Calculated properties

C₆H₈N₁₀O₁₀ in No. 2, (001)-plane biaxial strain: -0.5% by HSE06+D3 -> cell parameter a 6.675 Å, unit-cell edge length b 6.724 Å, unit cell dimension c 8.202 Å, calculated density 1.845 g/cm3, mean nearest-neighbour distance 1.203 Å, minimum distance from H to its nearest neighbors 1.021 Å; vs expt.: C6H8N10O10 (P-1): a = 6.713, b = 6.77, c = 8.138 Å (173 K, X-ray diffraction, on the paper's own axes)
Cs₂ZnSi (cesium zinc silicide) in No. 63 by PBEsol -> cell parameter a 11.40 Å, unit-cell edge length b 7.766 Å, unit cell dimension c 6.506 Å, calculated density 4.144 g/cm3, mean nearest-neighbour distance 3.013 Å
MnPt7Si2 in I4/mmm by PBEsol -> cell parameter a 3.929 Å, unit cell dimension c 19.45 Å, calculated density 16.33 g/cm3, mean nearest-neighbour distance 2.502 Å, minimum distance from Mn to its nearest neighbors 2.779 Å, longest Mn–neighbour distance in the first coordination sphere 2.781 Å
PdV₂S₂Se₄ in No. 12 by r²SCAN+D3(BJ) -> cell parameter a 12.11 Å, unit-cell edge length b 3.154 Å, unit cell dimension c 9.848 Å, calculated density 5.689 g/cm3, mean nearest-neighbour distance 2.400 Å, β (conventional cell) 114.1 degrees
Y-Co-Zn compound YCoZn₄ in No. 216, external pressure of 5 GPa by r2SCAN -> cell parameter a 7.047 Å, calculated density 7.769 g/cm3, mean nearest-neighbour distance 2.617 Å, minimum distance from Co to its nearest neighbors 2.919 Å, longest Co–neighbour distance in the first coordination sphere 3.051 Å, dilatation ΔV/V -4.090 %
LaScAl₂O₆ (lanthanum scandium aluminum oxide) in No. 123, external pressure of 3 GPa by r2SCAN -> cell parameter a 3.685 Å, unit cell dimension c 7.359 Å, calculated density 5.546 g/cm3, mean nearest-neighbour distance 1.975 Å, minimum distance from O to its nearest neighbors 1.777 Å, longest O–neighbour distance in the first coordination sphere 1.903 Å
Ti-Fe-Ir compound Ti₂FeIr in No. 123 by PBEsol -> cell parameter a 2.977 Å, unit cell dimension c 6.115 Å, calculated density 10.53 g/cm3, mean nearest-neighbour distance 2.573 Å
Nb-Co-Al compound Nb₂CoAl₄ in No. 8, NM calculation by r2SCAN -> cell parameter a 10.61 Å, unit-cell edge length b 2.893 Å, unit cell dimension c 7.068 Å, calculated density 5.509 g/cm3, mean nearest-neighbour distance 2.587 Å
NbPt₄S₆Se₄ in No. 156, +2.4% uniaxial strain parallel to [112̄0] by r²SCAN+rVV10 -> cell parameter a 3.586 Å, unit cell dimension c 26.86 Å, calculated density 7.559 g/cm3, mean nearest-neighbour distance 2.448 Å, minimum distance from S to its nearest neighbors 2.391 Å, longest S–neighbour distance in the first coordination sphere 2.519 Å
GeBiTe₃ in No. 162 by r²SCAN+D3(BJ) -> cell parameter a 7.356 Å, unit cell dimension c 7.274 Å, calculated density 6.474 g/cm3, mean nearest-neighbour distance 2.670 Å
Mn-Ni-Pd-Cu compound Mn₂Ni₂PdCu in No. 139, 67% unlike-species pairs, I4/mmm ordering by r2SCAN -> cell parameter a 4.212 Å, unit cell dimension c 17.29 Å, calculated density 8.601 g/cm3, mean nearest-neighbour distance 2.542 Å
MgCdZn2TeSe3 in Pm by HSE06 -> cell parameter a 7.308 Å, unit-cell edge length b 4.223 Å, unit cell dimension c 14.14 Å, calculated density 4.885 g/cm3, mean nearest-neighbour distance 2.549 Å, β (conventional cell) 100.0 degrees
C₄H₈CuN₂O₄ in No. 14, external pressure of 2 GPa by HSE06+D3 -> cell parameter a 9.230 Å, unit-cell edge length b 4.978 Å, unit cell dimension c 13.76 Å, calculated density 2.406 g/cm3, mean nearest-neighbour distance 1.163 Å, minimum distance from N to its nearest neighbors 1.017 Å; vs expt.: C4H8CuN2O4 (P21/c): a = 9.427 Å (single crystal, 298 K, single-crystal X-ray diffraction, on the paper's own axes)
Mo₃S₄ (molybdenum sulfide) in No. 148, external pressure of 6 GPa by r2SCAN -> cell parameter a 9.037 Å, unit cell dimension c 10.71 Å, calculated density 5.476 g/cm3, mean nearest-neighbour distance 2.384 Å, minimum distance from S to its nearest neighbors 2.378 Å, longest S–neighbour distance in the first coordination sphere 2.451 Å; vs expt.: Mo3S4 (R-3) at ambient pressure: density 5.2 g/cm³ (X-ray density from lattice parameters); Mo3S4 (α, R-3) at ambient pressure: a = 9.2, c = 10.88 Å
Sc₅BiSe₄ (scandium bismuth selenide) in No. 71, (001)-plane biaxial strain: -0.5% by r2SCAN -> cell parameter a 3.924 Å, unit-cell edge length b 5.572 Å, unit cell dimension c 19.75 Å, calculated density 5.765 g/cm3, mean nearest-neighbour distance 2.735 Å, minimum distance from Bi to its nearest neighbors 2.786 Å
Fe-Mg-Sn-Pb compound Fe₆Mg₂SnPb₃ in No. 44, external pressure of 9 GPa by r2SCAN -> cell parameter a 5.237 Å, unit-cell edge length b 8.858 Å, unit cell dimension c 9.051 Å, calculated density 8.890 g/cm3, mean nearest-neighbour distance 2.616 Å, average nearest-neighbor distance at the 6-coordinate Mg site 2.617 Å
NbIr in P4/mmm by r2SCAN -> cell parameter a 2.860 Å, unit cell dimension c 3.876 Å, calculated density 14.93 g/cm3, mean nearest-neighbour distance 2.801 Å, minimum distance from Nb to its nearest neighbors 2.801 Å, longest Nb–neighbour distance in the first coordination sphere 2.860 Å; vs expt.: a = 2.85, c = 3.861 Å (diffraction), density 15.2 g/cm³ (L1_0)
Pb₅ZnSe₆ (lead zinc selenide) in No. 12, +3% uniaxial strain parallel to [001] by r2SCAN -> cell parameter a 18.75 Å, unit-cell edge length b 4.285 Å, unit cell dimension c 8.901 Å, calculated density 7.629 g/cm3, mean nearest-neighbour distance 2.804 Å, minimum distance from Zn to its nearest neighbors 2.433 Å
In-Co-Ni-Sn compound In₂CoNiSn₂ in No. 160, (112̄0)-plane biaxial strain: -0.8% by r2SCAN -> cell parameter a 4.331 Å, unit cell dimension c 21.17 Å, calculated density 8.405 g/cm3, mean nearest-neighbour distance 2.637 Å, minimum distance from Ni to its nearest neighbors 2.654 Å, longest Ni–neighbour distance in the first coordination sphere 2.675 Å
Ba₂Sc₂O₅ (barium scandium oxide) in No. 123, external pressure of 6 GPa by HSE06 -> cell parameter a 4.089 Å, unit cell dimension c 8.040 Å, calculated density 5.490 g/cm3, mean nearest-neighbour distance 2.189 Å, minimum distance from O to its nearest neighbors 1.945 Å, longest O–neighbour distance in the first coordination sphere 2.069 Å
Mo₂InGaO₈ (molybdenum indium gallium oxide) in No. 44 by r2SCAN -> cell parameter a 6.570 Å, unit-cell edge length b 6.630 Å, unit cell dimension c 6.255 Å, calculated density 6.150 g/cm3, mean nearest-neighbour distance 1.961 Å, minimum distance from Mo to its nearest neighbors 1.878 Å
Mn-Co-Pt-Ni compound MnCo₃Pt₂Ni₂ in No. 115, external pressure of 8 GPa by r2SCAN -> cell parameter a 3.634 Å, unit cell dimension c 7.230 Å, calculated density 12.86 g/cm3, mean nearest-neighbour distance 2.528 Å, minimum distance from Co to its nearest neighbors 2.504 Å, longest Co–neighbour distance in the first coordination sphere 2.622 Å
α-PbO2-type GeO2 in Pbcn, -3% biaxial strain in the (010) plane by HSE06 -> cell parameter a 4.178 Å, unit-cell edge length b 5.456 Å, unit cell dimension c 4.618 Å, calculated density 6.602 g/cm3, mean nearest-neighbour distance 1.829 Å, minimum distance from Ge to its nearest neighbors 1.829 Å; vs expt.: unstrained GeO2 (phase not stated): density 4.28 g/cm³
Pt₃SeS₃Te₂ in No. 156, 0% unlike-species pairs, P3m1 ordering by r²SCAN+D3(BJ) -> cell parameter a 3.750 Å, unit cell dimension c 15.33 Å, calculated density 9.034 g/cm3, mean nearest-neighbour distance 2.508 Å
ScInAlN₃ (scandium indium aluminum nitride) in No. 156, -2.4% uniaxial strain parallel to [0001] by r2SCAN -> cell parameter a 3.423 Å, unit cell dimension c 15.81 Å, calculated density 4.738 g/cm3, mean nearest-neighbour distance 2.006 Å, minimum distance from In to its nearest neighbors 2.105 Å, longest In–neighbour distance in the first coordination sphere 2.211 Å
SrMg₃PbN₄ (strontium magnesium lead nitride) in No. 1, 36% unlike-species pairs, Cm ordering by HSE06 -> cell parameter a 12.38 Å, unit-cell edge length b 3.487 Å, unit cell dimension c 8.745 Å, calculated density 5.368 g/cm3, mean nearest-neighbour distance 2.144 Å
C₁₀H₉NO₂ in No. 4 by r²SCAN+D3(BJ) -> cell parameter a 7.297 Å, unit cell dimension c 13.26 Å, calculated density 1.401 g/cm3, mean nearest-neighbour distance 1.149 Å, β (conventional cell) 97.99 degrees, minimum distance from O to its nearest neighbors 1.211 Å
elemental nitrogen (N) in No. 63, external pressure of 1.5 GPa by HSE06+D3 -> cell parameter a 4.417 Å, unit-cell edge length b 5.727 Å, unit cell dimension c 5.480 Å, calculated density 1.342 g/cm3, mean nearest-neighbour distance 1.102 Å, minimum distance from N to its nearest neighbors 1.102 Å; vs expt.: N2 (solid, Pa-3) at ambient pressure: density 1.03 g/cm³ (corrected to 0 K)
Ta3W2Mo3 in Immm, +0.8% uniaxial strain along [010] by r2SCAN -> cell parameter a 3.199 Å, unit-cell edge length b 4.561 Å, unit cell dimension c 18.13 Å, calculated density 15.04 g/cm3, mean nearest-neighbour distance 2.731 Å, minimum distance from W to its nearest neighbors 2.691 Å
K2PdS2 in Immm by r2SCAN -> cell parameter a 3.614 Å, unit-cell edge length b 7.141 Å, unit cell dimension c 9.373 Å, calculated density 3.415 g/cm3, mean nearest-neighbour distance 2.729 Å, shortest interatomic distance involving Pd 2.381 Å
V-Fe-Pt compound VFe₂Pt₂ in No. 12, -1% uniaxial strain parallel to [010] by PBEsol (remark: doubtful) -> cell parameter a 8.363 Å, unit-cell edge length b 3.691 Å, unit cell dimension c 5.954 Å, calculated density 14.00 g/cm3, mean nearest-neighbour distance 2.606 Å, minimum distance from Fe to its nearest neighbors 2.609 Å
Sc3RhGaAl2SnGe in Ima2 by r2SCAN -> cell parameter a 8.244 Å, unit-cell edge length b 11.75 Å, unit cell dimension c 6.804 Å, calculated density 5.570 g/cm3, mean nearest-neighbour distance 2.660 Å